## molybdenum zirconium selenide MoZrSe<sub>4</sub> (P-6m2, No. 187), +2% biaxial strain in the (0001) plane, other dimensions held
GFN1-xTB (tight binding) results
remark: doubtful: it relaxed to a cell whose proportions differ from the given one's by over 8%; without LO-TO splitting
top zone-centre optical mode: 258 cm-1

## InSbSe2Te (R3m)
PET-OMAD-S+D3(BJ) (machine-learned potential) results
remark: without LO-TO splitting
top zone-centre optical mode: 192 cm-1

## cesium manganese cobalt iodide Cs<sub>2</sub>MnCoI<sub>6</sub> (P-3m1, No. 164)
PET-OMat-S (machine-learned potential) results
remark: without LO-TO splitting
top zone-centre optical mode: 147 cm-1

## zirconium ruthenium carbide ZrRu<sub>3</sub>C (Pm-3m, No. 221)
PBE results
remark: without LO-TO splitting
top zone-centre optical mode: 528 cm-1

## RbNaCuBr4 (I-4m2)
PET-OMat-S (machine-learned potential) results
remark: without LO-TO splitting
top zone-centre optical mode: 211 cm-1

## NbZrSi2O8 (I-4m2)
SevenNet-l3i5 (machine-learned potential) results
remark: without LO-TO splitting
top zone-centre optical mode: 1011 cm-1

## Ge4 Hf1 O8 Sn1 (P2/m, No. 10)
MACE-MPA-0 (machine-learned potential) results
remark: doubtful: it relaxed to a cell whose proportions differ from the given one's by over 8%; without LO-TO splitting
top zone-centre optical mode: 648 cm-1

## half-Heusler NiMnSb
PBE results
remark: without LO-TO splitting
top zone-centre optical mode: 227 cm-1

## ordered CdSe<sub>0.5</sub>Te<sub>0.5</sub> (P3m1, No. 156), +3% biaxial strain in the (0001) plane, other dimensions held
PBE+D3 results
remark: without LO-TO splitting
top zone-centre optical mode: 162 cm-1

## Mg3P2 (P-3m1)
PBE+D3 results
remark: without LO-TO splitting
top zone-centre optical mode: 346 cm-1

## Nb5CN4 (R-3m)
PET-OMAD-S (machine-learned potential) results
remark: without LO-TO splitting
top zone-centre optical mode: 658 cm-1

## iron silicide Fe<sub>3</sub>Si (Pm-3m, No. 221), on the lattice of Fe3Ge
r²SCAN results
remark: without LO-TO splitting
top zone-centre optical mode: 320 cm-1

## ordered AgAl<sub>0.5</sub>Ga<sub>0.5</sub>S<sub>2</sub> (I-4, No. 82)
LDA results
remark: without LO-TO splitting
top zone-centre optical mode: 434 cm-1

## WO3 (Pm-3m)
rSCAN results
remark: without LO-TO splitting
top zone-centre optical mode: 588 cm-1

## Ga2SeS (R3m)
PET-OMat-S+D3(BJ) (machine-learned potential) results
remark: without LO-TO splitting
top zone-centre optical mode: 327 cm-1
lab value: GaSe0.5S0.5 (alloy, layered hexagonal, P63/mmc): highest zone-centre phonon 340 cm⁻¹ (Raman spectroscopy)

## TiCo (Pm-3m), -4.5% biaxial strain in the (001) plane, other dimensions held
PET-OMat-S (machine-learned potential) results
remark: not the ground state; without LO-TO splitting
top zone-centre optical mode: 266 cm-1